## Li2TaNbO6 in R3, +4.5% biaxial strain in the (0001) plane
mBJ results
calculated bandgap energy: 4.73 eV

## FeTi$_2$As$_2$O$_{10}$ in P2$_1$/c
r2SCAN results
magnetic moment per atom: 0.27 μ_B/atom

## CuVSSe in Pmm2, +0.5% biaxial strain in the (001) plane
LDA results
cell volume per atom: 19.0 Å3/atom

## Co$_3$Au in Pm$\bar{3}$m, +4.5% uniaxial strain along [111]
PBEsol results
unit-cell edge length a: 3.682 Å
ρ: 12.46 g/cm³
mean nearest-neighbor separation: 2.557 Å
shortest Co–neighbor distance in the first coordination shell: 2.557 Å
longest center-to-vertex distance in the Co coordination polyhedron: 2.650 Å
strain averaged over the two transverse directions: -0.857 %

## NaLi$_5$As$_2$ in P3m1
GW (G₀W₀@PBE) results
calculated bandgap energy: 1.48 eV

## FeSi-type RuSi
PBE results
cell volume per atom: 13.3 Å3/atom

## GeSi$_5$N$_8$ in R$\bar{3}$m
PET-MAD-S 1.6 (machine-learned potential) results
ΔH$_f$: -0.94 eV per atom

## α-Hf
PBE results
cell volume per atom: 22.4 Å3/atom
expt.: volume = 22.38 Å³/atom (diffraction)

## Pb$_2$ZrTiO$_6$ in P4/mmm, at 1.5 GPa
PBE results
hole effective mass (harmonic mean over directions): 0.413 m_e

## rock-salt AgBr
LDA results
B$_0$: 64 GPa
expt.: bulk modulus = 40.6 GPa

## Zn$_5$S$_2$Se$_3$ in I$\bar{4}$m2, +1.5% biaxial strain in the (100) plane, other dimensions held
PBE results
mean nearest-neighbor separation: 2.439 Å
shortest S–neighbor distance in the first coordination shell: 2.402 Å
longest center-to-vertex distance in the S coordination polyhedron: 2.414 Å

## calcite-type InBO3 in R-3c, -1% biaxial strain in the (0001) plane
PBEsol results
strain energy per atom: 2.259 meV per atom
average in-plane stress (tensile positive): -3.220 GPa

## Mg2SnGeO6 in R3, -2% biaxial strain in the (11-20) plane
PBEsol results
calculated minimum direct band gap: 2.571 eV

## rock-salt AlN, +2% uniaxial strain along [111], other dimensions held
PBEsol+D3 results
strain energy per atom: 6.969 meV per atom
uniaxial normal stress (compression negative): 13.36 GPa

## Co$_2$P in Pnma, -1.5% uniaxial strain along [001]
PBEsol results
unit-cell edge length a: 5.455 Å
unit-cell parameter b: 3.483 Å
c lattice constant: 6.434 Å
ρ: 8.089 g/cm³
mean nearest-neighbor separation: 2.145 Å
shortest P–neighbor distance in the first coordination shell: 2.110 Å
expt.: Co2P (Pnma): a = 5.646, b = 3.513, c = 6.608 Å (diffraction, on the paper's own axes); unstrained Co2P (Pnma): density = 7.55 g/cm³ (theoretical density)

## FeTaO$_2$S$_2$ in P2/m
PBEsol results
cell volume per atom: 14.5 Å3/atom

## YAlO$_3$ in R32, +2% biaxial strain in the (0001) plane
PBEsol results
strain energy per atom: 9.360 meV per atom
average in-plane stress (tensile positive): 6.688 GPa

## HfIr$_3$ in Pm$\bar{3}$m
PBE results
Poisson's ratio (Voigt–Reuss–Hill average): 0.265
aggregate compressional wave velocity V$_P$: 4.916 km/s
shear sound speed (polycrystalline): 2.780 km/s
Θ$_D$ (elastic): 368.3 K

## Hf2ZrMoO8 in Pmm2
PBE results
maximum local spin moment: 1.679 Bohr magnetons
hole effective mass (harmonic mean over directions): 2.110 m_e

## La$_2$Ag$_3$Cu$_3$Al$_4$ in Amm2, +1.6% uniaxial strain along [010]
PBE+D3(BJ) results
average DOS within approximately ±0.4 eV of the Fermi level: 0.438 states/eV per atom

## GeSi$_9$ in Cm, -1% uniaxial strain along [010]
PBE results
calculated minimum direct band gap: 0.883 eV

## L12 Ni$_3$Pd
PBEsol results
min. optical phonon freq. at Γ (imag. as negative): 170.7 1/cm

## HfCl3 in R-3
rSCAN results
D(E$_F$): 0.763 states/eV per atom

## WCu in P4/mmm
r2SCAN results
average DOS within approximately ±0.2 eV of the Fermi level: 0.791 states/eV per atom
mean Fermi velocity ⟨v$_F$⟩: 4.871 10⁵ m/s

## Ni4GeSi3 in Pm, +1.5% shear strain between [100] and [001]
PBEsol results
average DOS within approximately ±0.2 eV of the Fermi level: 0.301 states/eV per atom

## CuGaSTe in I2$_1$2$_1$2$_1$, -0.8% biaxial strain in the (010) plane
PBE results
cell volume per atom: 23.3 Å3/atom

## 2H-BaMnO$_3$ in P6$_3$/mmc, at 4.5 GPa
PBEsol results
remark: not the ground state
unit-cell edge length a: 5.579 Å
c lattice constant: 4.794 Å
ρ: 6.175 g/cm³
mean nearest-neighbor separation: 2.072 Å
shortest Ba–neighbor distance in the first coordination shell: 2.793 Å
longest center-to-vertex distance in the Ba coordination polyhedron: 2.972 Å
expt.: BaMnO3 (2H-BaNiO3 type, P63/mmc) at ambient pressure: a = 5.699, c = 4.815 Å; BaMnO3 (β, hexagonal, P63/mmc) at ambient pressure: density = 6.11 g/cm³ (X-ray density)

## Sr$_2$TiNbO$_6$ in P4/mmm, +0.5% biaxial strain in the (001) plane
PET-MAD-S 1.6 (machine-learned potential) results
cell volume per atom: 12.7 Å3/atom

## In2PAs in R3m
MS2 results
ΔH$_f$: -0.21 eV per atom

## InGaAsSb in P3m1
LDA results
min. optical phonon freq. at Γ (imag. as negative): 39.01 1/cm

## ReO3-type WO$_3$, -1% uniaxial strain along [110]
GW (G₀W₀@PBE) results
calculated minimum direct band gap: 2.104 eV
expt.: unstrained WO3 (P21/c): smallest direct gap = 3.5 eV (direct optical gap, photoelectrochemical)

## CaLaTi$_2$O$_6$ in Fm$\bar{3}$m, at 6 GPa
PBE+U+SOC results
cell volume per atom: 11.8 Å3/atom